DFT results

With MACE-MPA-0 (machine-learned potential), we obtain for HfGeSi2O8 in No. 47 a bulk modulus B of 230 GPa.
With DFT-PBE, we obtain for Ce substituting for Si (site 2 of 2) in α-Si3N4 in P31c (1 in 12) an a of 8.003 angstrom, a c lattice constant of 5.700 angstrom, an avg. dopant–NN distance (4 neighbors) of 2.162 angstrom and a per-atom volume change ΔV/V0 of 6.376 %.
In experiments on bulk SiO2 (P42/mnm), the optical gap is 8.75 eV (single crystal, 290 K, optical absorption threshold). With HSE06@PBE, we obtain for the (010) facet of silicon dioxide in No. 9 (film 4.3 angstroms in thickness) a theoretical min. direct gap of 7.413 eV.
With DFT-PBEsol, we obtain for Pb3S2Se in No. 71 a θD from elastic constants of 220.9 K.